Simulation summary

- Al3GaMg2O8 [Cm], ε_[010] = +0.75%, uniaxial: MACE-MPA-0 (machine-learned potential) average volume per atom 10.4 Å³/atom
- Mg4ZnS5 [I4/m]: MACE-MPA-0 (machine-learned potential) average volume per atom 17.5 Å³/atom
- Co4Fe3Pt5 [Pmmm]: optB86b-vdW magnetic moment 1.45 μ_B/atom
- AgAl [P-6m2], +2% equibiaxial strain in (0001): EAM (force field) (remark: doubtful: it relaxed to a cell whose proportions differ from the given one's by over 8%) energy relative to the unstrained structure 7.628 meV per atom, average in-plane stress (σxx + σyy)/2 (tensile > 0) 3.340 GPa
- C2Ge2Si3Sn [Cm]: DFT (PBEsol) formation energy from the elements 0.28 eV/atom
- As2In6P3Sb [P31m]: PET-MAD-S 1.6 (machine-learned potential) (remark: without LO-TO splitting) highest-frequency Γ mode without LO–TO splitting 304 cm⁻¹
- Li6S8SnW [P-42m]: PET-MAD-S 1.6 (machine-learned potential) G_Hill 4.24 GPa, VRH Young's modulus 11.15 GPa, C11 26.95 GPa, C12 2.50 GPa, C13 1.20 GPa, C33 27.18 GPa
- Pb2HgSeTe2 [P3m1]: DFT (PBEsol) formation energy from the elements -0.16 eV/atom
- PbCd2Se3 [P-3m1]: DFT (PBE) bulk modulus B 55 GPa
- Cd6S3SeTe2 [P31m]: DFT (PBE) lattice parameter a 7.590 angstrom, lattice parameter c 7.178 angstrom, crystallographic density Dx 5.123 g/cm^3, average nearest-neighbor distance ⟨dNN⟩ 2.629 angstrom
- Ca3Co3Sb4 [I-42d]: DFT (PBE) lattice parameter a 9.626 angstrom, lattice parameter c 9.623 angstrom
- α-GeTe [R3m], +1.6% biaxial strain in the (11-20) plane: HSE06@PBE calculated lowest direct bandgap 0.891 eV
- SiGe [R-3m], +1% biaxial strain in the (0001) plane: GFN1-xTB (tight binding) calculated lowest direct bandgap 0.914 eV
- ordered TiS0.5Se1.5, isolated sheet: DFT (PBE) (remark: doubtful) CBM effective mass 0.72 m₀
- ordered In0.25Al0.75Sb [Pmm2], under biaxial strain of -2.25% in the (100) plane, other dimensions fixed: DFT (PBE) (remark: doubtful) average ε∞ 13.29, directionally averaged long-wavelength refractive index 3.646
- AsGa2N [Cm]: PET-MAD-S 1.6 (machine-learned potential) average volume per atom 16.5 Å³/atom
- O6RuSnSr2 [I4/m], ε = +1.5% along [110], all other strain components zero: MACE-MPA-0 (machine-learned potential) (remark: not the ground state) energy relative to the unstrained structure 1.983 meV per atom, σ_uniaxial (tensile > 0) 3.129 GPa
- AlCo [P-6m2]: DFT (PBE) average volume per atom 12.3 Å³/atom
- Fe3ReO6 [P21/c]: PBE+U maximum spin magnetic moment on a single atom 3.720 Bohr magnetons
- BGa2N4Sc [Cm], 5 GPa: PET-OMAD-S (machine-learned potential) average volume per atom 10.3 Å³/atom
- Si3Y5 [P63/mcm], ε_[0001] = -1.5%, uniaxial: r2SCAN meta-GGA average volume per atom 24.5 Å³/atom
- CuO2 [Cmcm], 10 GPa: PBE+D3(BJ) average volume per atom 8.8 Å³/atom; vs experiment: CuO2 (Fmmm) at ambient pressure: volume 18.93 Å³/atom (diffraction)
- Co3Fe [Pmmm]: DFT-LDA (remark: doubtful: it includes the strain energy of another functional's geometry) formation energy from the elements 0.05 eV/atom
- Bi2FeO6Sc [R3]: DFT (PBE) formation energy from the elements -1.75 eV/atom